DFT results

Within GGA-PBE, intermetallic Na2Au [I4/mcm, tetragonal] (remark: doubtful) is found to have a near-Fermi-level density of states (DOS, window half-width ≈ 0.2 eV) of 0.325 states/eV per atom.

an ordered Sn0.25Si0.75(10-10) slab [P-3m1, trigonal] (H-capped slab of thickness 14.0 Å) was studied in GGA-PBE, where its E_vac − E_VBM equals 4.18 eV.

a SnGeSi4(100) slab [Imm2, orthorhombic] (H-capped slab of thickness 6.0 Å) was studied in MS2, where its computed minimum direct band gap equals 1.529 eV.

Within vdW-DF, a (10-10)-oriented surface of lonsdaleite (C) (H-capped slab of thickness 13.1 Å) is found to have an electron affinity (EA) of 0.43 eV.

Within LAK, a S_N center in Mo3CrC2N2 [P-3m1, trigonal] (1 in every 8 substituted) (remark: doubtful) is found to have a near-Fermi-level density of states (DOS, window half-width ≈ 0.4 eV) of 0.346 states/eV per atom.

Within GGA-PBEsol, the (10-10) surface of wurtzite HgTe [P63mc] (4.0 Å film) is found to have an average nearest-neighbour interatomic distance of 2.752 Å, an extent of the slab's atomic coordinates along the surface normal of 2.086 Å and a minimum interatomic distance of 2.752 Å.

Within HSE, SnPtS2Se2 [Pm] is found to have a computed electronic band gap of 0.84 eV.

Within GGA-PBEsol, CaCdBi4O12 [Pm] (remark: doubtful: the cell and its end members may not have kept one structure) is found to have a mixing energy relative to CaBi2O6 and CdBi2O6 in the Pmn21 structure of -0.137 meV per atom.

Within GGA-PBEsol, a CuPt-ordered Ga0.5Al0.5As(11-20) slab (4.0 Å thick film) is found to have an E_vac − E_VBM of 5.46 eV.

Within SevenNet-0+D3(BJ) (machine-learned potential), a nanosheet of 1T-HfS2 (number of layers: 1) is found to have a formation energy per atom of -1.59 eV atom⁻¹.

Within GGA-PBE, an In_i^0 center in indium gallium aluminum phosphide InGa4AlP6 [P1, triclinic] (24-atom supercell, elemental reference states) (remark: doubtful: it includes the strain energy of another functional's geometry) is found to have a defect formation enthalpy ΔHf of 3.86 eV.

a Ge2SiN4(010) slab [P2_1/m, monoclinic] (6.0 Å thick film) was studied in GGA-PBEsol, where its average nearest-neighbour interatomic distance equals 1.737 Å, its extent of the slab's atomic coordinates along the surface normal equals 5.128 Å and its minimum interatomic distance equals 1.634 Å.

In experiments on bulk GaLiSe2 (I-42d), the band gap is 3.4 eV (powder, optical band gap). Within HSE06@PBE, a chalcopyrite GaLiSe2(110) slab (8.3 Å thick film) is found to have a computed minimum direct band gap of 3.358 eV.

Within WC, rock-salt GeC [Fm-3m] (remark: doubtful) is found to have a near-Fermi-level density of states (DOS, window half-width ≈ 0.4 eV) of 0.369 states/eV per atom.

A C_N center in LiNaAsPN4 [I-4, tetragonal] (1 in every 16 substituted) was studied in GGA-PBEsol, where its substitution energy E_sub equals 3.54 eV.

Within SCAN, a P_C center in Mo3TiCN3 [P3m1, trigonal] (1 in every 4 substituted) is found to have a near-Fermi-level density of states (DOS, window half-width ≈ 0.4 eV) of 0.359 states/eV per atom.

Within GGA-PBEsol, a neutral Al-on-As antisite in Al3PAs2 [I-4m2] (30-atom cell, from the pure elements) (remark: doubtful: it includes the strain energy of another functional's geometry) is found to have a defect formation enthalpy ΔHf of 3.94 eV.

intermetallic Al3Co [Pm-3m, cubic] was studied in LDA, where its B0 equals 142 GPa.

A (001)-oriented surface of nickel silicide NiSi [Pmmn, orthorhombic] (4.7 Å thick film) was studied in PET-OMat-S (machine-learned potential), where its surface energy equals 1.74 J/m^2.

In the lab, BN (cubic, F-43m) shows an electron affinity of -0.3 eV. Within LDA, a nanosheet of BN [P-6m2, hexagonal] (2L) (remark: doubtful) is found to have an electron affinity (EA) of 1.78 eV.

Within GGA-PBE, an O_C center (next to 3 Nb and 2 Ta) in ordered Ta0.5Nb0.5C [P-6m2, hexagonal] (dopant: O, 25%) is found to have a cell parameter a of 3.711 Å, a cell length c of 4.410 Å, a doped-site bond distance d_avg, averaged over the 5 nearest neighbours of 2.186 Å and an atomic volume change ΔΩ/Ω0 of -0.417 %.

A Mg_Hg center in lithium actinium mercury germanide LiAc4HgGe2 [R-3m, rhombohedral] (1 in every 4 substituted) was studied in r²SCAN, where its substitution energy E_sub equals 1.22 eV.

Within PET-MAD-S 1.6 (machine-learned potential), SnGeSi10 [Cm] is found to have a formation energy per atom of 0.07 eV atom⁻¹.

Al12P9SbAs2 [Cm, monoclinic] was studied in GGA-PBE, where its formation energy per atom equals -0.54 eV atom⁻¹.

Within GGA-PBEsol, an intermetallic PtSn4(001) slab [Ccce, orthorhombic] (12.8 Å thick film) is found to have an average nearest-neighbour interatomic distance of 2.696 Å, an extent of the slab's atomic coordinates along the surface normal of 11.65 Å and a minimum interatomic distance of 2.629 Å.

Within GGA-PBE, a (001)-oriented film of SiO2 (ca. 9 Å thick) is found to have an E_vac − E_VBM of 8.08 eV.

A (11-20)-oriented surface of yttrium scandium gallium nitride Y2ScGaN4 [R3m, rhombohedral] (8.2 Å thick film) was studied in GGA-PBE, where its E_vac − E_VBM equals 3.11 eV.

HfSeTe [P3m1, trigonal] was studied in PBE+D3(BJ), where its cell parameter a equals 3.793 Å, its cell length c equals 6.375 Å, its crystallographic density Dx equals 8.052 g/cm³, its average nearest-neighbour interatomic distance equals 2.732 Å and its mean interlayer spacing ⟨d⟩ equals 6.375 Å.

Experiment gives GaAlO3 (alloy, R-3c) a band gap of 6.45 eV (film, XPS energy-loss onset). Within LDA, a neutral Al-on-Ga antisite (6-fold site) in GaAlO3 [P1] (30-atom cell) is found to have a computed largest energy gap near the Fermi level of 3.159 eV and a computed HOMO-LUMO energy gap ΔEHL of 3.159 eV.

In the lab, Si (Fd-3m) shows a volume of 20.02 Å³/atom (300 K, diffraction). R8 Si [R-3] was studied in MACE-MPA-0 (machine-learned potential) (remark: doubtful), where its V/N equals 18.4 Å3/atom.

A neutral Pd vacancy (next to 4 Se) in Pd2TeSe3 [P21] (24-atom cell) was studied in GGA-PBE, where its average outward relaxation of the first-neighbor shell around the defect equals -0.051 Å and its largest displacement of a host atom equals 0.360 Å.

Within GGA-PBE, the zirconium tungsten silicide ZrWSi [P-62m, hexagonal] (remark: doubtful: it includes the strain energy of another functional's geometry) is found to have a formation energy per atom of -0.54 eV atom⁻¹.